Calculated properties

| compound | space group | system | method | remark | result | experimental value |
|---|---|---|---|---|---|---|
| AlBN₂ | - | (112̄0) surface slab, ~7 Å slab cut parallel to {110} of the cubic parent structure, with Sb occupying the outermost Al sites | HSE03 | - | calculated minimum vertical band gap 2.980 eV | - |
| WMo2Si6 | C222 | neutral W vacancy, 36-atom cell | PBEsol | - | calculated ε(lowest unoccupied) − ε(highest occupied) 0.000 eV | - |
| O1-NiO₂ | P3̄m1, No. 164 | - | rev-vdW-DF2 | - | a 2.812 Å; c 4.312 Å; density ρ 5.101 g/cm³; mean distance to the closest neighbouring atom 1.877 Å; mean separation ⟨d⟩ between nickel and its 6 closest neighbors 1.877 Å | - |
| SnGe₂Se₂Te | P3m1, No. 156 | - | PBE | - | elastic constant C33 34.87 GPa; elastic constant C44 23.53 GPa; ν (Hill average) 0.235; polycrystalline longitudinal sound velocity 3.295 km/s; transverse sound velocity v_t of the polycrystalline aggregate 1.940 km/s; Debye temperature (elastic) 214.4 K | - |
| InAl₂GaO₆ | R3, No. 146 | - | HSE06@PBE | - | calculated electronic band gap 4.48 eV | - |
| Hf₄TiC₂N₃ | Cm, No. 8 | neutral titanium on the hafnium site (Ti_Hf) (site 1 of 4), pure-element reservoirs, 30-atom supercell | PBEsol | - | formation enthalpy 0.29 eV | - |
| beta-Y₂Si₂O₇ | C2/m, No. 12 | - | PBEsol | - | ε_s 9.1 | - |
| Ir | - | (111) film, about 11 Å thick | r2SCAN | - | electronic DOS in a window of about ±0.2 eV centered on the Fermi energy 1.067 states/eV per atom | - |
| Ga₄Al₂P₃Sb₃ | Cm, No. 8 | - | SCAN | - | effective mass of electrons 0.09 m_0 | - |
| In5AlP6 | P-4m2 | O substituting for P (site 2 of 3), 1 in 12 | PBE | - | substitution energy -0.94 eV | - |
| NiClI | R3m, No. 160 | freestanding sheet, 2 monolayers | MACE-MPA-0+D3(BJ) (machine-learned potential) | - | energy of cleavage 0.31 J m-2 | - |
| ordered AlAs₀.₅Sb₀.₅ | R3m, No. 160 | (112̄0) slab, 18.7 Å thick film | revTPSS | - | calculated electronic band gap 0.52 eV | - |
| HgZn₅S₄Se₂ | Cm, No. 8 | - | r2SCAN | - | a 20.52 Å; cell length b 3.904 Å; c 6.457 Å; density ρ 5.225 g/cm³; mean distance to the closest neighbouring atom 2.375 Å; ∠(a, c) of the conventional cell 90.40 ° | - |
| tetragonal SiS2 | I-42d | neutral S vacancy, 24-atom cell | r2SCAN | - | average outward relaxation of the first-neighbor shell around the defect -0.340 Å; maximum atomic displacement in the host lattice 0.493 Å | - |
| AgReO4 | I41/a | (001) surface, 11.6 Å film | r2SCAN | - | calculated electronic band gap 2.21 eV | - |
| Be₃Mg | P6̄m2, No. 187 | - | PBEsol | - | electronic DOS in a window of about ±0.4 eV centered on the Fermi energy 0.155 states/eV per atom; Hill-averaged shear modulus G_H 74.74 GPa; Hill-averaged Young's modulus 171.1 GPa; elastic constant C11 156.8 GPa; elastic constant C12 46.30 GPa; elastic constant C13 26.59 GPa | - |
| AsN | Cmc2₁, No. 36 | - | PET-MAD-S 1.6 (machine-learned potential) | doubtful: it includes the strain energy of another functional's geometry | heat of formation 0.30 eV per atom | - |
| CaCuP | P63/mmc | Pb substituting for Cu, 1 in 8 | LDA | doubtful: it includes the strain energy of another functional's geometry | substitution energy 2.65 eV | - |
| Al2In2BP5 | Cm | (010) surface, 7.7 Å film | HSE06@PBE | - | E_vac − E_VBM 5.86 eV | - |
| Ti₃VCo₈Sn₄ | Pm3̄m, No. 221 | - | WC | - | electronic DOS in a window of about ±0.4 eV centered on the Fermi energy 0.732 states/eV per atom; spin polarisation in the vicinity of the Fermi level -1.02 %; largest single-site spin moment (m_max) 1.005 Bohr magnetons | - |
| Si₅C | I4̄m2, No. 119 | neutral interstitial copper atom (Cuᵢ), 30-atom supercell, Si-rich conditions | PET-MAD-S 1.6 (machine-learned potential) | - | formation enthalpy 1.25 eV | - |
| zinc-blende ZnS | F4̄3m, No. 216 | (110) slab, 17.1 Å thick film | RPBE | - | E_vac − E_VBM 5.96 eV | ionisation energy 7.5 eV ((110) face, photoemission) |
| GaBAl₂As₂Sb₂ | Cm, No. 8 | (010) slab, 4.0 Å thick film | PBEsol | - | E_vac − E_VBM 5.31 eV | - |
| YInGa₂N₄ | I4̄, No. 82 | lead incorporated on the yttrium sublattice (Pb_Y), 1 of 4 replaced | HSE06 | - | calculated ε(lowest unoccupied) − ε(highest occupied) 0.000 eV | - |
| Cu3Au-type VPt₃ | - | (111) slab, 6.8 Å thick film | LDA | - | WF 5.60 eV | - |
| Ge2SiN4 | Pm | neutral Ge vacancy (site 1 of 4), 42-atom cell | LDA | - | calculated max. energy gap near E_F 2.233 eV; calculated ε(lowest unoccupied) − ε(highest occupied) 0.026 eV | - |
| TaNbO5 | Pmc21 | - | PBE | - | a 3.593 Å; cell length b 12.05 Å; c 5.742 Å | - |
| Ti₂N₂O | Cc, No. 9 | - | MACE-MPA-0 (machine-learned potential) | - | Hill-averaged shear modulus G_H 90.81 GPa; Hill-averaged Young's modulus 236.7 GPa; ν (Hill average) 0.303; polycrystalline longitudinal sound velocity 8.595 km/s; transverse sound velocity v_t of the polycrystalline aggregate 4.566 km/s; Debye temperature (elastic) 690.3 K | - |
| NiAs₂ | C2/c, No. 15 | - | HSE06 | - | calculated minimum vertical band gap 1.692 eV | NiAs2 (β, rammelsbergite, marcasite type, Pnnm): band gap 0.05 eV (ceramic, thermal gap, approximate, from data at 400-500 K, resistivity vs temperature) |
| MoN | P63/mmc | neutral C interstitial, 32-atom cell, Mo-rich | PBEsol | - | formation enthalpy 3.66 eV | - |
| ordered CaTe₀.₅Se₀.₅ | P4/mmm, No. 123 | - | LDA | - | mean atomic volume 27.3 Å³/atom | - |
| ZrTiN2 | R-3m | neutral Ti vacancy, 28-atom cell | LDA | - | electronic DOS in a window of about ±0.4 eV centered on the Fermi energy 0.279 states/eV per atom | - |